r2SCAN meta-GGA run on Au2 Co1 In3 Ni4 [Pm] finished: magnetic moment = 0.2 μB/atom
r2SCAN meta-GGA run on Pd5 V1 [Cmmm], (100) surface plane, t_film = 3.8 Å finished: magnetic moment = 0.2 μB/atom
r2SCAN meta-GGA run on Al4 As1 In2 P5 [P3m1], Sn-on-In substitution (site 1 of 2), 12.5% Sn substitution finished: a = 3.984 Å, unit cell dimension c = 19.78 Å, ⟨dNN⟩ (dopant site, 4-fold coordination) = 2.578 Å, relative change in mean atomic volume = 0.325 %
HSE06 hybrid DFT run on MgPd2Zn [I4/mmm], neutral Zn vacancy, 32-atom cell, from the pure elements (remark: doubtful: it includes the strain energy of another functional's geometry) finished: formation energy = 1.9 eV
PBEsol+U run on O3 Sr1 Ti1 [R-3], (10-11) surface plane, t_film = 17.8 Å finished: ionization energy = 4.2 eV [experiment: O3 Sr1 Ti1 (cubic perovskite, Pm-3m): ionisation energy 7.5 eV ((001) face, photoelectron spectroscopy)]
DFT (PBEsol) run on Cu1 Ni2 [I41/amd], (001) surface plane, t_film = 15.7 Å (remark: doubtful) finished: spin polarization ratio near the Fermi energy = -69.74 %
MACE-MPA-0 (machine-learned potential) run on Ag1 Au4 Nb1 [P4/mmm], neutral Au-site vacancy (next to 8 Au and 4 Nb), 24-atom supercell, elemental reference states finished: formation energy = 1.4 eV
r2SCAN meta-GGA run on Al3 Co1 Pd2 [P4/mmm], (110) surface plane, t_film = 4.1 Å (remark: doubtful: it includes the strain energy of another functional's geometry) finished: surface energy γ = 1.6 J/m^2
AM05 run on Se1 Sr3 Te2 [Immm], (001) surface plane, t_film = 13.8 Å (remark: doubtful: it includes the strain energy of another functional's geometry) finished: surface energy γ = 0.6 J/m^2
r2SCAN meta-GGA run on Ir3 Rh5 Sn4 [Pm] finished: E_form = -0.2 eV/atom
SevenNet-0 (machine-learned potential) run on ordered AlAs0.75Sb0.25 [I-42m], P-on-As substitution (site 1 of 2), site fraction 1/15 finished: substitutional energy = -0.2 eV
DFT-LDA run on Cu1 Ni1 Ru1 [P3m1], neutral Ni on the Cu site, cell size N_atoms = 27 finished: electronic density of states near the Fermi level (within about 0.4 eV) = 1.260 states/eV per atom